First-principles data

PBE+U gives Mn<sub>2</sub>MoNiO<sub>6</sub> (R3, No. 146) a net moment of 0.20 μB per atom. TPSS predicts that CoCu<sub>2</sub> (Fm-3m, No. 225) has a net moment of 0.65 μB per atom. PBEsol gives CoAgAl2 (P4/mmm) (+2% uniaxial strain along [001], other dimensions held) a net moment of 0.12 μB per atom. r2SCAN gives Co<sub>3</sub>Fe (P-6m2, No. 187) a net moment of 2.02 μB per atom. PBEsol gives trigonal EuSiSb2 (P3m1) a net moment of 1.95 μB per atom. SCAN predicts that S<sub>4</sub>VW (P-6m2, No. 187) (under biaxial strain of -1% in the (0001) plane) has a net moment of 0.16 μB per atom. PBEsol predicts that Li<sub>2</sub>Se<sub>2</sub>V (P-4m2, No. 115) (ferromagnetic (100) planes stacked antiferromagnetically) has a net moment of 0.00 μB per atom. LDA gives MnPSe<sub>3</sub> (manganese selenophosphate) (R-3, No. 148) (sheared by +3% between the [11-20] and [1-100] axes) a net moment of 0.00 μB per atom. WC predicts that rutile vanadium(IV) oxide (under biaxial strain of +0.8% in the (001) plane) has a net moment of 0.33 μB per atom. r2SCAN predicts that F<sub>5</sub>FeLiNa (P-1, No. 2) has a net moment of 0.00 μB per atom. PBE predicts that a sheet of BiCoSbTe<sub>4</sub> has a net moment of 0.15 μB per atom. LDA gives L10 FePd a net moment of 1.61 μB per atom. As measured, Fe0.5Pd0.5 (alloy, Fm-3m) has a saturation moment per atom of 1.604 μB. PBEsol gives a sheet of FeRhO4 (on the lattice of FeCoO4) a net moment of 0.48 μB per atom. r2SCAN predicts that Ag3AuV2O6 (Pc) has a net moment of 0.17 μB per atom. PBE gives CuNi<sub>2</sub> (I4/mmm, No. 139) a net moment of 0.32 μB per atom. PBE predicts that gupeiite (triiron silicide) has a net moment of 1.26 μB per atom. When Fe3Si (Fm-3m) is measured, the saturation moment per atom is 1.2 μB (saturation magnetization). r2SCAN gives AgCoNi (P3m1, No. 156) (uniaxially strained by -2.25% along [0001]) (remark: doubtful) a net moment of 0.00 μB per atom. r2SCAN predicts that CrF<sub>6</sub>InRb<sub>2</sub> (Fm-3m, No. 225) has a net moment of 0.00 μB per atom. PBEsol predicts that La2FeCoO6 (P-1) (+4.5% uniaxial strain along [100]) has a net moment of 0.50 μB per atom. PBE0 predicts that kalininite (zinc thiochromite) (uniaxially strained by -0.5% along [001]) has a net moment of 0.86 μB per atom. In experiments on unstrained ZnCr2S4 (Fd-3m), the saturation moment per atom is 0.8571 μB (single crystal, in a saturating field, 1.5 K, pulsed-field magnetisation). PBEsol gives Co<sub>2</sub>FeIn (P4/mmm, No. 123) a net moment of 1.29 μB per atom. PBE predicts that MnFeSe2 (P-4m2) has a net moment of 0.82 μB per atom. r2SCAN predicts that S<sub>6</sub>Se<sub>2</sub>VW<sub>3</sub> (P3m1, No. 156) has a net moment of 0.08 μB per atom. PBE+D3(BJ) gives S<sub>4</sub>VZr (P-6m2, No. 187) (under biaxial strain of -1% in the (0001) plane) a net moment of 0.13 μB per atom.